DFT results

[mBEEF] rhombohedral KAgF6 (space group R-3m): calculated bandgap = 2.12 eV
[PET-OMat-S (machine-learned potential)] TaMoNb4W10 (space group Amm2): shear modulus (VRH average) = 93.30 GPa, isotropic Young's modulus in the Voigt–Reuss–Hill (VRH) scheme = 249.3 GPa, Γ-point frequency of the computational cell's topmost phonon branch = 263.2 cm^-1, mixing enthalpy with respect to Cmcm TaNb2W5 and Cmcm MoNb2W5 = -0.853 meV per atom, isotropic Poisson ratio (VRH) = 0.336, polycrystalline P-wave velocity = 4.946 km s⁻¹
[PBEsol] NaLi2LaP2 (space group P-3m1), (11-20) surface, 8.6 Å film: EA = 2.58 eV
[r2SCAN] tetragonal InGaAl2P4 (space group I-42m), (100) surface, 8.4 Å film: EA = 4.29 eV
[r2SCAN+SOC] Ti5InBi2 (space group C2/c), neutral Bi vacancy, 32-atom cell, from the pure elements (remark: doubtful: it includes the strain energy of another functional's geometry): formation energy = 1.64 eV
[HSE06] ZnSiP2 (space group C2): bulk modulus K = 93 GPa [experiment: ZnSiP2 (I-42d): bulk modulus = 97.5 GPa (powder)]
[LDA] tetragonal NbNiSi (space group P4/nmm), (100) surface, 7.1 Å film: work function φ = 4.58 eV
[PBEsol] orthorhombic CdHg2SSe2 (space group Cmc2_1), (100) surface, 6.4 Å film: calculated direct band gap = 1.489 eV
[r2SCAN] tetragonal lithium oxide (Li2O) (space group P4_2/mnm), (001) surface, 4.6 Å film: calculated direct band gap = 3.266 eV
[rev-vdW-DF2] Mg3Y2Au4, (10-10) film, about 8 Å thick (on the ordered crystal's own axes), with Ag for the outermost Au (remark: doubtful): N(E) within ~0.2 eV of EF = 0.558 states/eV per atom
[HSE03] Al7PAs6 (space group R3m), neutral As vacancy (site 6 of 6), 42-atom cell (remark: doubtful): calculated widest gap in the density of states around EF = 0.841 eV
[PBEsol] tetragonal Pd12Au3Sb (space group P4/mmm), Pt replacing Au (site 1 of 2), 1 in 6: substitution energy = 0.21 eV
[HSEsol] orthorhombic VPd11 (space group Cmmm), (010) surface, 11.6 Å film (remark: doubtful: it includes the strain energy of another functional's geometry): surface energy σ = 1.74 J m-2
[PET-OMat-S (machine-learned potential)] hexagonal Mg2Cu3P (space group P6_3/mmc): shear modulus (VRH average) = 44.45 GPa, isotropic Young's modulus in the Voigt–Reuss–Hill (VRH) scheme = 115.4 GPa, elastic stiffness constant C11 = 153.3 GPa, elastic stiffness constant C12 = 69.76 GPa, elastic stiffness constant C13 = 56.54 GPa, elastic stiffness constant C33 = 184.8 GPa
[N12] La3CoBi (space group R-3m): N(E) within ~0.4 eV of EF = 1.013 states/eV per atom
[HSE06] tetragonal Hf5Co4Zn (space group P4/mmm), (110) surface, 6.7 Å film: net spin moment = 0.18 μ_B/atom
[PBEsol+D3(BJ)] triclinic Zn2Cd3HgS4Se2 (space group P1) (remark: doubtful: it includes the strain energy of another functional's geometry): ΔEf = -0.55 eV atom⁻¹
[DD-r2SCANH] monoclinic ZnSi3O7 (space group Cc), neutral Zn vacancy defect, 44-atom cell (remark: doubtful): calculated widest gap in the density of states around EF = 3.278 eV
[HSE06] Rb2ZrCl6 (space group I4/m): bulk modulus K = 8 GPa
[HSE06] tetragonal MgGa8 (space group I4/mmm): calculated bandgap = 0.00 eV
[HSE06] orthorhombic Pb4Ti2ZrSnO12 (space group Fmm2): calculated bandgap = 3.56 eV
[HISS+SOC] cubic Ir2ZnAl (space group Fm-3m): N(E) within ~0.2 eV of EF = 0.176 states/eV per atom, mean Fermi velocity ⟨vF⟩ = 12.35 10⁵ m/s
[PBEsol+SOC] orthorhombic InCrS3 (space group Cmc2_1), 2D slab, 1 layer: net spin moment = 0.60 μ_B/atom
[r2SCAN] monoclinic Cu2CdGeS3Se (space group Cm), (010) surface, 11.7 Å film: surface energy σ = 0.60 J m-2
[PBEsol] monoclinic Ag2In2GeO6 (space group C2/m) (remark: doubtful): static k value = 8.4
[PET-MAD-S 1.6 (machine-learned potential)] hexagonal Pd2Bi (space group P-62m), (10-10) surface, 13.3 Å film: surface energy σ = 0.89 J m-2
[LDA] orthorhombic WTiMo2S8 (space group Imm2): N(E) within ~0.4 eV of EF = 0.297 states/eV per atom
[r2SCAN] orthorhombic Ta5Pt (space group Cmmm), (010) surface, 13.5 Å film: work function φ = 4.64 eV
[HISS] Cu2SnSSe2 (space group Cmc21), (110) surface, 11.8 Å film (remark: doubtful: it includes the strain energy of another functional's geometry): surface energy σ = 0.43 J m-2
[r2SCAN] tetragonal Fe5GaAl4 (space group P4/mmm), (110) surface, 8.1 Å film: calculated bandgap = 0.00 eV
[r2SCAN] rhombohedral Pb2CdSn2S5 (space group R-3m), (11-20) surface, 6.1 Å film: surface energy σ = 0.42 J m-2
[PBEsol] hexagonal V4N2PAs (space group P-6m2), O replacing N, 1 in 8: N(E) within ~0.4 eV of EF = 0.748 states/eV per atom